{"compound": "cubic AgAuZn2", "space_group": "Fm-3m", "method": "DFT (r2SCAN)", "density [g/cm³]": 11.66, "energy above competing phases [meV/atom]": -11, "cohesive energy [eV/atom]": 2.47, "states at Fermi level [per eV per atom]": 0.23}
{"compound": "FeSbO2F2", "space_group": "C2/c", "method": "r2SCAN+U fit to orders", "magnon bandwidth by the fit to orders [meV]": 30, "Curie-Weiss temperature by the fit to orders [K]": -301, "magnon speed by the fit to orders [km/s]": 11.6, "mean-field Néel temperature by the fit to orders [K]": 275}
{"compound": "rhombohedral Rh2O3", "space_group": "R-3c", "method": "DD-r2SCANH with spin-orbit coupling", "excess of the least direct gap over the band gap by DD-r2SCANH [eV]": 0.19}
{"compound": "spinel MgSc2Se4", "space_group": "Fd-3m", "expt.": "band gap 2.3 eV (powder, optical absorption)", "method": "G₀W₀@r2SCAN", "least direct gap by G0W0 from r2SCAN [eV]": 2.71, "excess of the least direct gap over the band gap by G0W0 from r2SCAN [eV]": 0.00}
{"compound": "RbAuTiTe3", "space_group": "P21/m", "method": "r2SCAN+rVV10", "computed band gap [eV]": 0.00}
{"compound": "tetragonal La2Pt", "space_group": "I4/mcm", "system": "no spin", "method": "DFT (r2SCAN)", "bulk modulus [GPa]": 57}
{"compound": "Ba2NdFeO5", "space_group": "P21/m", "method": "r2SCAN+U", "remark": "4f levels left out", "computed least direct gap [eV]": 3.17}
{"compound": "hexagonal PrAcI6", "space_group": "P-6", "method": "PBEsol, fully quasi-harmonic", "mean linear thermal expansion at 300 K in the full quasi-harmonic approximation by PBEsol [10⁻⁶/K]": 25.1}